Computed values

PtAl7 (space group #225) by EAM (force field) → polycrystalline longitudinal sound velocity 5.616 km s⁻¹, polycrystalline shear wave velocity 2.922 km s⁻¹, Debye characteristic temperature from elastic data 388.7 K
Be3HgS2Se2 (space group #42) by GGA-PBEsol → polycrystalline longitudinal sound velocity 5.035 km s⁻¹, polycrystalline shear wave velocity 2.793 km s⁻¹, Debye characteristic temperature from elastic data 354.4 K
Al2Nb4MoW5 (space group Cm) by r²SCAN → polycrystalline longitudinal sound velocity 5.090 km s⁻¹, polycrystalline shear wave velocity 2.371 km s⁻¹, Debye characteristic temperature from elastic data 313.2 K
Cs2KRhCl6 (space group Fm-3m) by PET-OMat-S (machine-learned potential) → polycrystalline longitudinal sound velocity 3.037 km s⁻¹, polycrystalline shear wave velocity 1.627 km s⁻¹, Debye characteristic temperature from elastic data 171.3 K
rock-salt SnSe (space group Fm-3m) by LDA → polycrystalline longitudinal sound velocity 4.087 km s⁻¹, polycrystalline shear wave velocity 2.260 km s⁻¹, Debye characteristic temperature from elastic data 254.4 K; vs observed: SnSe (Pnma): transverse speed of sound = 1250 m/s (ultrasonic pulse echo); SnSe (orthorhombic distorted rock salt, Pnma): Debye temperature = 188 K (300 K); SnSe (α, Pnma): longitudinal speed of sound = 2717 m/s
Li3HF2 (space group C2/c) by GGA-PBEsol → polycrystalline longitudinal sound velocity 7.754 km s⁻¹, polycrystalline shear wave velocity 4.865 km s⁻¹, Debye characteristic temperature from elastic data 796.5 K
W6MoSn (space group #200) by PET-MAD-S 1.6 (machine-learned potential) → polycrystalline longitudinal sound velocity 4.638 km s⁻¹, polycrystalline shear wave velocity 2.467 km s⁻¹, Debye characteristic temperature from elastic data 322.5 K
SrHfIrAl (space group #216) by PET-OMat-S (machine-learned potential) → polycrystalline longitudinal sound velocity 3.664 km s⁻¹, polycrystalline shear wave velocity 1.497 km s⁻¹, Debye characteristic temperature from elastic data 187.6 K
Ti2TaVC2 (space group Cm) by GGA-PBEsol → polycrystalline longitudinal sound velocity 5.663 km s⁻¹, polycrystalline shear wave velocity 2.437 km s⁻¹, Debye characteristic temperature from elastic data 352.9 K
Zn6ZrO8 (space group #225) by rigid-ion Morse (force field) → polycrystalline longitudinal sound velocity 6.062 km s⁻¹, polycrystalline shear wave velocity 3.400 km s⁻¹, Debye characteristic temperature from elastic data 515.8 K
NaSrIrH6 (space group #216) by SevenNet-l3i5 (machine-learned potential) → polycrystalline longitudinal sound velocity 3.589 km s⁻¹, polycrystalline shear wave velocity 1.776 km s⁻¹, Debye characteristic temperature from elastic data 260.6 K
TiMnNiAl (space group F-43m) by PET-OMat-S (machine-learned potential) → polycrystalline longitudinal sound velocity 6.949 km s⁻¹, polycrystalline shear wave velocity 3.808 km s⁻¹, Debye characteristic temperature from elastic data 543.3 K
PtSiGe (space group #31) by HSE → polycrystalline longitudinal sound velocity 4.976 km s⁻¹, polycrystalline shear wave velocity 2.705 km s⁻¹, Debye characteristic temperature from elastic data 352.0 K
MgCdGe2P3As (space group P1) by HISS → polycrystalline longitudinal sound velocity 5.575 km s⁻¹, polycrystalline shear wave velocity 3.092 km s⁻¹, Debye characteristic temperature from elastic data 363.1 K
L21 HfPd2Sn by MACE-MPA-0 (machine-learned potential) → polycrystalline longitudinal sound velocity 4.128 km s⁻¹, polycrystalline shear wave velocity 1.862 km s⁻¹, Debye characteristic temperature from elastic data 238.6 K; vs observed: HfPd2Sn (I4/mmm): Debye temperature = 171 K (polycrystal, calorimetric, T³ term of the low-temperature specific heat)
InGa3Al2N6 (space group #25) by r²SCAN → polycrystalline longitudinal sound velocity 7.759 km s⁻¹, polycrystalline shear wave velocity 4.385 km s⁻¹, Debye characteristic temperature from elastic data 639.8 K
ordered Cs0.5Rb0.5Te (space group #26) by LDA (remark: doubtful: it relaxed to a cell whose proportions differ from the given one's by over 8%) → polycrystalline longitudinal sound velocity 2.434 km s⁻¹, polycrystalline shear wave velocity 1.221 km s⁻¹, Debye characteristic temperature from elastic data 121.4 K
La2AgSi (space group #225) by PET-OMAD-S (machine-learned potential) → polycrystalline longitudinal sound velocity 3.386 km s⁻¹, polycrystalline shear wave velocity 1.277 km s⁻¹, Debye characteristic temperature from elastic data 147.1 K
ordered LiTa0.5Nb2.5O8 (space group #1) by GGA-PBEsol → polycrystalline longitudinal sound velocity 5.707 km s⁻¹, polycrystalline shear wave velocity 3.219 km s⁻¹, Debye characteristic temperature from elastic data 473.5 K
K3TlIn2I6 (space group #8) by GGA-PBEsol → polycrystalline longitudinal sound velocity 2.257 km s⁻¹, polycrystalline shear wave velocity 1.137 km s⁻¹, Debye characteristic temperature from elastic data 109.2 K
FeNi3B2 (space group #42) by GGA-PBEsol (remark: not the ground state) → polycrystalline longitudinal sound velocity 7.172 km s⁻¹, polycrystalline shear wave velocity 3.757 km s⁻¹, Debye characteristic temperature from elastic data 612.2 K
MoP2 (space group #227) by PET-MAD-S 1.6 (machine-learned potential) → polycrystalline longitudinal sound velocity 5.148 km s⁻¹, polycrystalline shear wave velocity 1.192 km s⁻¹, Debye characteristic temperature from elastic data 112.6 K
Ba2Sr2AsBiO (space group #44) by GGA-PBEsol → polycrystalline longitudinal sound velocity 3.485 km s⁻¹, polycrystalline shear wave velocity 1.983 km s⁻¹, Debye characteristic temperature from elastic data 207.2 K
ZrScRh10 (space group #12) by GGA-PBEsol → polycrystalline longitudinal sound velocity 6.034 km s⁻¹, polycrystalline shear wave velocity 3.340 km s⁻¹, Debye characteristic temperature from elastic data 455.8 K
Li3TaSe4 (space group P-43m) by PET-OMat-S (machine-learned potential) → polycrystalline longitudinal sound velocity 2.181 km s⁻¹, polycrystalline shear wave velocity 1.231 km s⁻¹, Debye characteristic temperature from elastic data 129.3 K
LiHfCu4 (space group F-43m) by PET-OMAD-S (machine-learned potential) → polycrystalline longitudinal sound velocity 4.645 km s⁻¹, polycrystalline shear wave velocity 2.508 km s⁻¹, Debye characteristic temperature from elastic data 351.1 K
Ga2AlP2As (space group #8) by GGA-PBEsol → polycrystalline longitudinal sound velocity 5.997 km s⁻¹, polycrystalline shear wave velocity 3.449 km s⁻¹, Debye characteristic temperature from elastic data 413.1 K
Ta6Cr2MoCo3 (space group #71) by GGA-PBEsol → polycrystalline longitudinal sound velocity 5.082 km s⁻¹, polycrystalline shear wave velocity 2.581 km s⁻¹, Debye characteristic temperature from elastic data 353.4 K
CrCu5 (space group Cmmm) by r²SCAN (remark: not the ground state) → polycrystalline longitudinal sound velocity 5.030 km s⁻¹, polycrystalline shear wave velocity 2.511 km s⁻¹, Debye characteristic temperature from elastic data 365.2 K
MnSTe (space group #216) by HISS → polycrystalline longitudinal sound velocity 4.746 km s⁻¹, polycrystalline shear wave velocity 2.772 km s⁻¹, Debye characteristic temperature from elastic data 347.0 K
WIr2Rh (space group #63) by GGA-PBEsol → polycrystalline longitudinal sound velocity 5.633 km s⁻¹, polycrystalline shear wave velocity 3.143 km s⁻¹, Debye characteristic temperature from elastic data 430.8 K
ordered In0.25Ga0.75As0.5Sb0.25P0.25 (space group #6) by GGA-PBEsol → polycrystalline longitudinal sound velocity 4.520 km s⁻¹, polycrystalline shear wave velocity 2.553 km s⁻¹, Debye characteristic temperature from elastic data 289.8 K